When Ti5Se6Te4 (space group P-3m1) is calculated with rVV10, the elastic constant C33 is 39.12 GPa, the elastic constant C44 is 12.19 GPa and the Poisson's ratio (Hill average) is 0.264.
We ran r2SCAN+rVV10 on SiSe2 (space group P-3m1) (+2.25% biaxial strain in the (0001) plane) and found that its volume is 22 Å³/atom. In experiments on unstrained SiSe2 (Ibam), the volume is 28.28 Å³/atom (diffraction).
When TaSiC2 (space group P3m1) is calculated with DFT (r2SCAN), the density of states within about 0.4 eV of the Fermi level is 0.300 states/eV per atom.
We ran DFT-PBEsol on Sr3Au6Zn3AlGa2 (space group F222) ((010) in-plane biaxial strain of -1.5%) and found that its theoretical band gap is 0.0 eV.
We ran MACE-MPA-0 (machine-learned potential) on CoPt2Pd5 (space group I4/mmm) and found that its shear modulus (Hill average) is 65.96 GPa, its Young's modulus (Hill average) is 177.0 GPa, its elastic constant C11 is 238.1 GPa, its elastic constant C12 is 166.3 GPa, its elastic constant C13 is 157.5 GPa and its elastic constant C33 is 234.5 GPa.
We ran DFT-PBEsol on TiCoRhSi (space group Cmmm) (at 10 GPa) and found that its density of states within about 0.4 eV of the Fermi level is 0.633 states/eV per atom.
When BaSrLi2P2 (space group P-3m1) is calculated with MS-PBEl, the volume is 24 Å³/atom.
We ran LDA (VWN) on Th4N2Sb2SO (space group C222) and found that its theoretical smallest direct gap is 0.251 eV.
We ran PBEsol+DMFT on V6ON5 (space group I4/mmm) and found that its largest lasting moment of a d shell in the paramagnet is 0.284 μB, its largest instantaneous moment of a d shell is 1.737 μB and its mass enhancement of the quasiparticles is 1.347.
When Ba4CoAu (space group C2/m) is calculated with MACE-MPA-0 (machine-learned potential), the volume is 47 Å³/atom.
When NaTiSe4 (space group P2_1/c) ((010) in-plane biaxial strain of +1%) is calculated with hybrid DFT (HSE06), the theoretical smallest direct gap is 1.775 eV, the energy relative to the unstrained cell is 0.838 meV/atom and the mean in-plane stress, positive in tension is 0.533 GPa.
We ran DFT (r2SCAN) on Hg2MgSTe2 (space group I-4m2) and found that its theoretical smallest direct gap is 0.569 eV.
When Y3NbO7 (space group Cmcm) is calculated with DFT-PBEsol (remark: doubtful), the mean electron effective mass is 1.97 m_e.
We ran MACE-MPA-0+D3(BJ) (machine-learned potential) on C4H16Cl6N2Pt (space group Immm) (-2.4% uniaxial strain parallel to [100]) and found that its energy relative to the unstrained cell is 0.516 meV/atom and its uniaxial stress, positive in tension is -0.536 GPa.
When CsKHgPb (space group Ama2) is calculated with DFT-PBEsol, the mean electron effective mass is 0.63 m_e.
When Hf3SnO8 (space group P-4m2) is calculated with DFT-PBEsol (remark: doubtful), the hole mass (harmonic mean over directions) is 1.673 m_e.
When C14H24Si2 (space group C2/m) (at 1 GPa) is calculated with rVV10 (remark: doubtful), the mean electron effective mass is 2.03 m_e.
When La3In3Se2S4 (space group P1) is calculated with evGW0@r2SCAN, the theoretical smallest direct gap is 1.980 eV.
We ran OFR2 on Ti5In4Al (space group P4/mmm) and found that its density of states within about 0.2 eV of the Fermi level is 0.820 states/eV per atom.
We ran PET-OMAD-S (machine-learned potential) on PtTi (space group Pnma) and found that its energy relative to the P213 structure is -104.0 meV/atom.
We ran rev-vdW-DF2 on CaPbZn2O2S2 (space group P3m1) and found that its bulk modulus is 72 GPa.
We ran DFT (r2SCAN) on Cd4BeS5 (space group I-4m2) and found that its lowest optical phonon at the zone centre (negative if imaginary) is 39.60 cm⁻¹.
We ran DFT-PBEsol on BaSr2ZnTe4 (space group P2/m) and found that its mean electron effective mass is 0.10 m_e.
We ran r2SCAN+D3(BJ) on Cs2AlH4F (space group P4/mmm) and found that its formation energy is -1.0 eV/atom.
We ran PBEsol+SOC on body-centered cubic Ni and found that its net magnetic moment is 0.5 μB/atom. Experiment gives Ni (bcc, Im-3m) a saturation moment per atom of 0.52 μB (film, grown on GaAs(100), thickness up to 3.5 nm).
When Na2N2F (space group C2/m) is calculated with AM05, the density of states within about 0.2 eV of the Fermi level is 0.370 states/eV per atom.
We ran r2SCAN+D3(BJ) on SbTeSe4 (space group C2/c) ((001) in-plane biaxial strain of +1.5%) and found that its volume is 27 Å³/atom.
We ran DFT (r2SCAN) on Ta4Co5P5 (space group I-4) (at 4 GPa) and found that its volume is 14 Å³/atom.
When Tl4SiGeS10 (space group P1) is calculated with DFT-PBEsol, the volume is 28 Å³/atom.
When Cs3SO4H (space group P-43m) (+2% uniaxial strain along [111]) is calculated with r2SCAN+rVV10, the hole mass (harmonic mean over directions) is 0.549 m_e, the energy relative to the unstrained cell is 0.613 meV/atom and the uniaxial stress, positive in tension is 0.577 GPa.
When Ti3Pd3GeSi2 (space group Imm2) is calculated with SevenNet-0 (machine-learned potential), the volume is 17 Å³/atom.
When TiAl3-type Pd3In (space group I4/mmm) is calculated with WC, the density of states within about 0.2 eV of the Fermi level is 0.444 states/eV per atom and the mean Fermi velocity is 5.898 10⁵ m/s.